Computed values

hexagonal O2Si [P6322, no. 182], sodium-for-silicon substitution, 1/12 substitution by DFT-HSE06 (remark: doubtful: the cell's symmetry or starting geometry may have kept it from a lower structure) => theoretical largest gap near E_F 4.646 eV, theoretical energy gap between occupied and unoccupied states 0.140 eV; vs expt.: undoped O2Si (amorphous, fused silica): band gap = 8.9 eV
orthorhombic Bi6Ca4O13 [Amm2, no. 38], neutral lithium at an interstitial site, cell size N_atoms = 46 by vdW-DF-C09 => theoretical largest gap near E_F 1.677 eV, theoretical energy gap between occupied and unoccupied states 0.000 eV; vs expt.: undoped Bi6Ca4O13 (Amm2): band gap = 2.82 eV (powder, diffuse reflectance)
orthorhombic AgKPRb [Amm2, no. 38], neutral silver vacancy, cell size N_atoms = 32 by DFT-HSE06 => theoretical largest gap near E_F 1.396 eV, theoretical energy gap between occupied and unoccupied states 0.000 eV
MgO, lutetium-for-magnesium substitution, 1/27 substitution by DFT-r2SCAN => theoretical largest gap near E_F 5.310 eV, theoretical energy gap between occupied and unoccupied states 0.000 eV; vs expt.: undoped MgO (rocksalt, Fm-3m): band gap = 7.77 eV (300 K)
tetragonal Br4I2Rb2Te [I4/m, no. 87], chlorine-for-bromine substitution, 1/20 substitution by DFT-HSE06 => theoretical largest gap near E_F 2.471 eV, theoretical energy gap between occupied and unoccupied states 2.471 eV
LiNbO3-type ZnSnO3 [R3c], P substituting for Zn, 1 in 8 by DFT-r2SCAN => theoretical largest gap near E_F 1.141 eV, theoretical energy gap between occupied and unoccupied states 0.000 eV; vs expt.: undoped ZnSnO3 (R3c): band gap = 3.4 eV
monoclinic Ge2SSe7Sn2 [Pm, no. 6], neutral antisite selenium on the tin sublattice (next to 1 S and 5 Se), cell size N_atoms = 24 by r2SCANh => theoretical largest gap near E_F 0.831 eV, theoretical energy gap between occupied and unoccupied states 0.831 eV
hexagonal LaBr3 [P63/m], neutral O interstitial, 24-atom cell by DFT-HSE06 => theoretical largest gap near E_F 4.037 eV, theoretical energy gap between occupied and unoccupied states 4.037 eV; vs expt.: undoped LaBr3 (P63/m): optical gap = 5.4 eV (10 K, synchrotron luminescence excitation spectra)
orthorhombic Cd3S2Se [Pmn21, no. 31] by DFT-HSE06 => theoretical largest gap near E_F 1.692 eV, theoretical energy gap between occupied and unoccupied states 1.692 eV
orthorhombic GaO4V [Pnc2, no. 30] by DFT-HSE06 => theoretical largest gap near E_F 3.559 eV, theoretical energy gap between occupied and unoccupied states 3.559 eV
tetragonal AgInMg2S4 [I-42m, no. 121] by AM05 => theoretical largest gap near E_F 1.738 eV, theoretical energy gap between occupied and unoccupied states 1.738 eV
In2SeS [P63mc] by r2SCAN+rVV10 => theoretical largest gap near E_F 1.011 eV, theoretical energy gap between occupied and unoccupied states 1.011 eV